First-principles data

LAK run on Sn6SiGeO16 (space group Pmmm) (remark: doubtful: it includes the strain energy of another functional's geometry) finished: formation enthalpy = -2.0 eV atom⁻¹
PBEsol+D3(BJ) run on In2PSb (space group P-4m2) finished: bulk modulus B = 58 GPa
r2SCAN run on Zr2NbMoC4 (space group P-1), Si substituting for C (next to 2 Mo, 1 Nb and 3 Zr), 1 in 16 finished: average DOS within approximately ±0.4 eV of the Fermi level = 0.331 states/eV per atom
PBE+D3(BJ) run on SnPtS2Se2 (space group P3m1), niobium at the tin position, 1/4 substitution (remark: doubtful: the moment doesn't fit the electron count, so bands are partly filled on this k-mesh) finished: net spin magnetic moment per cell = 0.525 μB, largest atomic spin magnetic moment = 0.147 μB
PBEsol run on NbMo (space group Cmmm), (100) surface, 9.7 Å film (remark: doubtful: it includes the strain energy of another functional's geometry) finished: E_surf = 3.4 J/m²
r2SCAN+rVV10 run on WMoSe3Te (space group P3m1), niobium at the tungsten position, 1/4 substitution (remark: doubtful: the moment doesn't fit the electron count, so bands are partly filled on this k-mesh) finished: net spin magnetic moment per cell = 0.625 μB, largest atomic spin magnetic moment = 0.116 μB
HSE06@PBE run on CdZnS2, (11-20)-cut slab, ca. 8 Å thick, in the ordered crystal's own setting, outermost S sites occupied by Te finished: calculated energy gap = 3.1 eV
PET-OMat-S (machine-learned potential) run on TaNbAsP (space group Imm2) finished: volume = 17 Å³/atom
PBE run on wurtzite zinc oxide (10-10), 14.2 Å thick finished: VBM depth below vacuum = 5.8 eV; vs experimental value: ionisation energy 7.82 eV ((10-10) face)
r2SCAN+D3(BJ)-ATM run on Sc3AlN4 (11-20) (space group R-3m), 7.7 Å thick finished: VBM depth below vacuum = 3.4 eV
LDA run on Fe2PtPd (110) (space group Pmmm), 4.3 Å thick (remark: doubtful: it includes the strain energy of another functional's geometry) finished: E_surf = 2.2 J/m²
LDA run on CoCu (10-10) (space group P-3m1), 4.3 Å thick finished: average DOS within approximately ±0.2 eV of the Fermi level = 0.870 states/eV per atom, spin polarization near the Fermi level = -64.54 %, largest atomic spin magnetic moment = 1.696 μB
PBE run on beta-TaNO, carbon at the nitrogen position, 1/8 substitution finished: net spin magnetic moment per cell = 0.999 μB, largest atomic spin magnetic moment = 0.231 μB
PBEsol run on orthorhombic ZnSb (space group Pbca) finished: volume = 24 Å³/atom; vs experimental value: volume 24.41 Å³/atom (diffraction)
PBEsol run on Zr4S4Te3Se, nanosheet finished: average nearest-neighbour interatomic distance = 2.633 angstrom, average distance between Se and its 3 nearest neighbours = 2.687 angstrom, average distance between Te and its 3 nearest neighbours = 2.912 angstrom
LDA run on CuPt-type Ga2AsSb (remark: doubtful: it includes the strain energy of another functional's geometry) finished: formation enthalpy = -0.2 eV atom⁻¹